DFT results

Task: estimate the r2SCAN meta-GGA result for Ta_Ti in cubic Ba2ZrTiO6 (Fm-3m, no. 225) (substitution level 1/4).
Answer: calculated widest gap near the Fermi level 2.890 eV and calculated gap between filled and empty levels 0.000 eV
In experiments on undoped Ba2ZrTiO6 (alloy, Pm-3m), the band gap is 3.3 eV (diffuse reflectance).

Q: What does DFT (PBEsol) give for orthorhombic Au3TaS2Te2 (Cmm2, no. 35) (-0.8% biaxial strain in the (010) plane, indexed on the ordered cell)?
A: The calculated widest gap near the Fermi level is 0.708 eV and the calculated gap between filled and empty levels is 0.708 eV.

Task: estimate the TASK result for tetragonal GeSi2 (I-4m2, no. 119).
Answer: calculated widest gap near the Fermi level 1.024 eV and calculated gap between filled and empty levels 1.024 eV

Task: estimate the HSE06@PBE result for monoclinic LiNaAg2O2 (C2/c, no. 15).
Answer: calculated widest gap near the Fermi level 2.083 eV and calculated gap between filled and empty levels 2.083 eV

Q: What does r2SCAN meta-GGA give for F_Cl in monoclinic KO3Cl (substitution level 1/8)?
A: The calculated widest gap near the Fermi level is 2.464 eV and the calculated gap between filled and empty levels is 2.464 eV.
As measured, undoped KO3Cl (P21/m) has a band gap of 8.0 eV (reflection and photoemission yield spectra).

Q: What does HSE06@PBE give for V_Sn^× in tetragonal SnSiC2 (P-4m2, no. 115) (32-atom simulation cell)?
A: The calculated widest gap near the Fermi level is 1.166 eV and the calculated gap between filled and empty levels is 0.474 eV.

Task: estimate the HSE06@PBE result for Sr_Ba in tetragonal BaPt2S3 (P41212, no. 92) (substitution level 1/4).
Answer: calculated widest gap near the Fermi level 2.009 eV and calculated gap between filled and empty levels 2.009 eV

Q: What does DFT (PBE) give for Lu substituting for Zr in ZrPtGe (F-43m) (1 in 8)?
A: The calculated widest gap near the Fermi level is 1.225 eV and the calculated gap between filled and empty levels is 0.000 eV.